Simulation summary

GGA-PBEsol predicts that the (001) surface of diamond cubic Si (No. 227) (8.2-Å-thick slab passivated with hydrogen) has a calculated lowest direct band-gap energy E$_{dir}$ of 1.380 eV. In the lab, bulk Si (Fd-3m) shows a smallest direct gap of 3.4 eV (298 K, at Γ).
rev-vdW-DF2 predicts that the (010) surface of Ga5P4As (Cm) (7.9 Å film) has a calculated lowest direct band-gap energy E$_{dir}$ of 1.456 eV. In the lab, GaP0.8As0.2 (alloy, F-43m) shows a smallest direct gap of 2.44 eV (polycrystal, 1e+17 carriers per cm³, 300 K, electroreflectance).
vdW-DF-C09 gives WMoSe2Te2 (Cm) a calculated lowest direct band-gap energy E$_{dir}$ of 1.012 eV.
GGA-PBE gives the (100) surface of LiBaGaP2 (I-4m2) (4.0 Å film) a calculated lowest direct band-gap energy E$_{dir}$ of 0.963 eV.
HSE06@PBE predicts that a sheet of In2TeSe (Cm) (1 layer) has a calculated lowest direct band-gap energy E$_{dir}$ of 2.156 eV.
HSE06@PBE predicts that Ba2HfO4 (I4/mmm) has a calculated lowest direct band-gap energy E$_{dir}$ of 5.244 eV.
r²SCAN predicts that the (11$\bar{2}$0) surface of rhombohedral gallium aluminum oxide GaAlO$_{3}$ (No. 148) (9.9 Å thick film) has a calculated lowest direct band-gap energy E$_{dir}$ of 3.031 eV. In the lab, GaAlO3 (alloy, R-3c) shows a band gap of 6.45 eV (film, XPS energy-loss onset).
PBE0@PBE predicts that the (001) surface of rock-salt ZnO (8.5 Å thick film) has a calculated lowest direct band-gap energy E$_{dir}$ of 4.493 eV. Experimentally, bulk ZnO (wurtzite, P63mc) has a band gap of 3.35 eV (300 K, direct).
HSE06@PBE gives the (100) surface of AlGaN2 (Pca21) (13.7 Å film) a calculated lowest direct band-gap energy E$_{dir}$ of 3.470 eV.
r²SCAN gives Pb4SnSe5 (R-3m) a calculated lowest direct band-gap energy E$_{dir}$ of 0.492 eV.
GLLB-SC gives rhombohedral SbAsI$_{6}$ (No. 146) a calculated lowest direct band-gap energy E$_{dir}$ of 3.046 eV.
HSEsol predicts that 2H-InCuO$_{2}$ has a calculated lowest direct band-gap energy E$_{dir}$ of 2.367 eV.
HSE06@PBE gives the (010) surface of monoclinic Ga2S3 (Cc) (9.6 Å film) a calculated lowest direct band-gap energy E$_{dir}$ of 2.983 eV. When bulk Ga2S3 (Cc) is measured, the band gap is 2.8 eV.
PW91 predicts that rhombohedral Cd$_{5}$S$_{4}$Se (No. 160) has a calculated lowest direct band-gap energy E$_{dir}$ of 0.919 eV.
HSE06@PBE gives the (11$\bar{2}$0) surface of trigonal GeSi$_{5}$ (No. 156) (7.8-Å-thick slab passivated with hydrogen) a calculated lowest direct band-gap energy E$_{dir}$ of 1.872 eV.
HSE06@PBE gives the (10$\bar{1}$0) surface of trigonal potassium aluminum molybdenum oxide KAlMo$_{2}$O$_{8}$ (No. 164) (9.7 Å thick film) a calculated lowest direct band-gap energy E$_{dir}$ of 2.180 eV.
HSE03 gives the (10$\bar{1}$0) surface of rhombohedral cadmium magnesium oxide CdMgO$_{2}$ (No. 166) (3.6 Å thick film) a calculated lowest direct band-gap energy E$_{dir}$ of 1.446 eV.
HSE gives the (001) surface of rock-salt CdS (No. 225) (10.8 Å thick film) a calculated lowest direct band-gap energy E$_{dir}$ of 2.630 eV. When bulk CdS (hexagonal, P63mc) is measured, the band gap is 2.42 eV.
HSE03 predicts that the (10$\bar{1}$0) surface of trigonal thallium vanadium oxide Tl$_{4}$V$_{2}$O$_{7}$ (No. 164) (15.8 Å thick film) has a calculated lowest direct band-gap energy E$_{dir}$ of 3.361 eV.
HSE06@PBE gives the (11$\bar{2}$0) surface of 4H-ZnS (9.6 Å thick film) a calculated lowest direct band-gap energy E$_{dir}$ of 3.595 eV. As measured, bulk ZnS (4H, P63mc) has a band gap of 3.85 eV.
GGA-PBE gives the (110) surface of zinc-blende AlP (No. 216) (13.5 Å thick film) a calculated lowest direct band-gap energy E$_{dir}$ of 1.433 eV. In the lab, bulk AlP (F-43m) shows a smallest direct gap of 3.6 eV (298 K).
HSE gives trigonal magnesium cadmium zinc sulfide MgCdZn$_{2}$S$_{4}$ (No. 156) a calculated lowest direct band-gap energy E$_{dir}$ of 3.053 eV.
PBE+D3 gives the (11$\bar{2}$0) surface of rhombohedral SnCdPSb (No. 160) (4.4 Å thick film) a calculated lowest direct band-gap energy E$_{dir}$ of 1.057 eV.
r2SCAN+D3(BJ) predicts that rhombohedral lutetium indium oxide LuInO$_{3}$ (No. 148) has a calculated lowest direct band-gap energy E$_{dir}$ of 3.354 eV.